rock salt zinc oxide (-1% uniaxial strain along [110]) was studied in rigid-ion Morse (force field), where its strain energy equals 0.846 meV/atom and its σ (uniaxial, tension positive) equals -3.013 GPa. α-lithium aluminate in R3̄m (+0.5% uniaxial strain along [0001]) was studied in DFT (PBE), where its calculated VBM–CBM gap equals 6.45 eV. Within DFT (PBE), Na₂BaMgP₂O₈ in P3̄ is found to have a calculated smallest direct gap of 5.303 eV. SrFe₂ZrO₆ in R32 was studied in HSEsol, where its calculated VBM–CBM gap equals 3.61 eV. ordered Hf₀.₅Zr₀.₅O₂ in P4̄m2 (+1.6% uniaxial strain along [110], other dimensions held) was studied in WC, where its conduction-band effective mass equals 0.85 mₑ. Within DFT-LDA, Mg3Zn5O8 in Cm (-0.75% biaxial strain in the (100) plane) is found to have a hole effective mass m_h* harmonically averaged over directions of 0.678 mₑ. Within DFT (PBE), Sr₂HfPbO₆ in P4/mmm is found to have a conduction-band effective mass of 0.28 mₑ. Within PW91, AlNb₂Mo₃Co₇ in R3m is found to have a calculated VBM–CBM gap of 0.00 eV. AlCo in R3̄m was studied in DFT (PBE), where its cell volume per atom equals 12.4 Å³/atom. SnSi₅C₆ in P3m1 (-1.5% uniaxial strain along [0001]) was studied in DFT (PBEsol), where its lattice parameter along the a axis equals 3.164 Å, its unit cell dimension c equals 15.34 Å, its density equals 4.135 g cm⁻³, its average nearest-neighbor distance ⟨d_NN⟩ equals 1.881 Å, its smallest first-neighbour distance of silicon equals 1.826 Å and its maximum first-shell Si–neighbour separation r_max equals 1.924 Å. fcc niobium was studied in DFT (PBEsol) (remark: doubtful: the cell is unstable against strain in DFT), where its stiffness matrix element C11 equals -26.24 GPa, its stiffness matrix element C12 equals 277.4 GPa and its stiffness matrix element C44 equals -67.31 GPa. Within PET-OMat-S (machine-learned potential), Li2VNbSe6 in P4/m is found to have a bulk modulus K of 56 GPa. Within Stillinger-Weber (force field), CdHgS2 in P3m1 (-1.2% biaxial strain in the (10-10) plane) is found to have a cell volume per atom of 24.6 Å³/atom. TiRuIr₂O₈ in Cmm2 was studied in SevenNet-0 (machine-learned potential), where its cell volume per atom equals 10.9 Å³/atom. cubic cadmium sulfide in F4̄3m (+2% biaxial strain in the (001) plane) was studied in DFT (PBE) (remark: doubtful), where its ε(0) equals 10.5. Measurements on unstrained CdS (P63mc) find a static permittivity of 9.5 (single crystal, surface-wave substrate). Li2BiNbO6 in R3 (+0.5% uniaxial strain along [0001]) was studied in GLLB-SC, where its conduction-band effective mass equals 0.72 mₑ. Within DFT-LDA, BeTeO₄ in I4̄ (remark: doubtful) is found to have a hole effective mass m_h* harmonically averaged over directions of 2.352 mₑ. BiAlSb₂Te₆ in R3m (+2.4% biaxial strain in the (0001) plane) was studied in rev-vdW-DF2, where its cell volume per atom equals 32.3 Å³/atom. Co₂NiAl₆ in P3̄m1 was studied in SevenNet-0 (machine-learned potential), where its cell volume per atom equals 14.9 Å³/atom. BaMn₂B₂O₇ in P1 was studied in PBE+U, where its lattice parameter along the a axis equals 5.045 Å, its cell length b equals 5.107 Å and its unit cell dimension c equals 8.894 Å. Within DFT (PBEsol), SnTi₂N₂O in I4mm (remark: doubtful: the cell is unstable against strain in DFT) is found to have a stiffness matrix element C11 of 394.9 GPa, a stiffness matrix element C12 of 96.40 GPa, a stiffness matrix element C13 of 9.22 GPa, a stiffness matrix element C33 of 50.27 GPa and a stiffness matrix element C44 of -40.68 GPa. Within HSE06 hybrid DFT, ordered Ge₀.₅Sn₀.₅O₂ in Cmmm is found to have a calculated smallest direct gap of 2.779 eV. CaCd₂P₂ in P3̄m1 (at 1.5 GPa) was studied in GW (G0W0 from PBE), where its calculated smallest direct gap equals 1.518 eV. In experiments on CaCd2P2 (P-3m1) at ambient pressure, the band gap is 1.58 eV (powder, photoluminescence). ordered Zr₀.₅Ti₀.₅O₂ in P2₁2₁2 (-0.5% biaxial strain in the (010) plane) was studied in rigid-ion Morse (force field), where its cell volume per atom equals 11.5 Å³/atom.